- Ni2GeSi (#14): MACE-MPA-0 (machine-learned potential) lowest optical phonon at the zone centre (negative if imaginary) 96.11 cm⁻¹
- Ni-Fe-Sn compound Ni3Fe3Sn2 (#187): vdW-DF-C09 calculated band gap 0.00 eV
- Ba3Mo2O7 (barium molybdenum oxide) (#139): PBEsol energy of formation -2.54 eV per atom
- Ga5P3As2 (#8): PBEsol calculated band gap 1.20 eV [observed: GaAs0.4P0.6 (alloy, F-43m): band gap 2.1 eV (300 K)]
- cubic ZnSe: PBE volume 23.6 Å³ per atom [observed: volume 22.55 Å³/atom (diffraction)]
- Ni3Fe (I4/mmm): PBE energy of formation -0.07 eV per atom
- Sc2BaB2O7 (#155): PBEsol volume 17.5 Å³ per atom
- BaSrIn2O5 (barium strontium indium oxide) (#9), +0.5% axial strain in the [100] direction: PBE volume 16.8 Å³ per atom
- rock-salt ZrP, P = 7.5 GPa: r2SCAN (remark: without LO-TO splitting) top optical phonon 344 cm⁻¹
- Fe-Co-Pd-Rh compound FeCoPdRh (#47): PET-OMat-S (machine-learned potential) (remark: without LO-TO splitting) top optical phonon 227 cm⁻¹
- Ge2PtS4Se2 (P-3m1), on the lattice of Sn2PtS4Se2: rev-vdW-DF2 mean distance to the nearest neighbour 2.519 Å, mean distance from the Ge site to its 6 nearest neighbours 2.572 Å
- ZrTaF6 (zirconium tantalum fluoride) (#139): BLYP (remark: doubtful: it includes the strain energy of another functional's geometry) energy of formation -3.06 eV per atom